First-principles data

r2SCAN+rVV10 predicts that antiperovskite InLa3N (Pm-3m, cubic) has an atomic volume of 27 Å³ per atom. In the lab, it shows a volume of 26.96 Å³/atom (diffraction).
DFT-r2SCAN gives Al2CoMg (Cmcm, orthorhombic) a G of 37 GPa and a Young's modulus of 96 GPa.
DFT-HSE06 gives brownmillerite In2O5Sr2 (Ima2, orthorhombic) a calculated smallest direct gap of 2.31 eV.
DFT-r2SCAN predicts that the dilute limit of H doping in δ-NTa has a ΔV per H-for-N substitution of 6.2 Å3.
r2SCAN+U predicts that Al2TiO5 (Cmc21) has a mass per unit volume of 3.70 g/cm3 and an energy above the convex hull of competing phases of 34 meV per atom. Experiment gives Al2TiO5 (α, orthorhombic) a density of 3.68 g/cm³.
r2SCAN+U predicts that Ruddlesden-Popper Ca3O7Ru2 has a G of 63 GPa and a Young's modulus of 165 GPa.
PET-MAD corrected by r2SCAN, by classical dynamics gives Sr2LaSbO6 (P21/c) (temperature: 1600) an average coefficient of linear thermal expansion between 300 K and 1600 K from MD simulations using a DFT-corrected machine-learning potential of 11.5 ×10⁻⁶ K⁻¹.
the RPA on parting layers (on PBEsol's orbitals, with r2SCAN+rVV10's spacing and relaxation) gives B2O6Pb3 (R-3, rhombohedral) a RPA exfoliation energy of 10.1 meV/Å^2.